Calculated properties

Mn2C (space group I4/mcm) by GGA-PBEsol → atomic volume 8.3 Å³/atom
AgO4PSr (space group No. 82) by r2SCAN+D3(BJ) → atomic volume 17.3 Å³/atom
AuO4Sb (space group No. 82) by HSEsol → atomic volume 15.0 Å³/atom
LaLuO3 (space group No. 194) by r²SCAN → atomic volume 16.1 Å³/atom
Ag2Ta (space group No. 63) by SevenNet-0 (machine-learned potential) → atomic volume 18.0 Å³/atom
FrFeF6 (space group R-3m) by r²SCAN (remark: doubtful: two programs disagree under PBEsol) → atomic volume 18.1 Å³/atom
Au2LaSiZn (space group No. 119) by r²SCAN → atomic volume 20.3 Å³/atom
diamond-structure Pb (space group Fd-3m) by GGA-PBEsol → atomic volume 41.2 Å³/atom [measured: Pb (Fm-3m): volume 30.32 Å³/atom (diffraction)]
AsBaFe2P (space group No. 107), -1.5% strain applied along the [100] axis by r²SCAN → atomic volume 18.5 Å³/atom
H4PdSr (space group No. 71) by HSEsol → atomic volume 11.9 Å³/atom
CsF6Fe (space group No. 166) by GGA-PBEsol → atomic volume 17.3 Å³/atom
Hg2S3SeZn2 (space group No. 156) by LDA → atomic volume 22.0 Å³/atom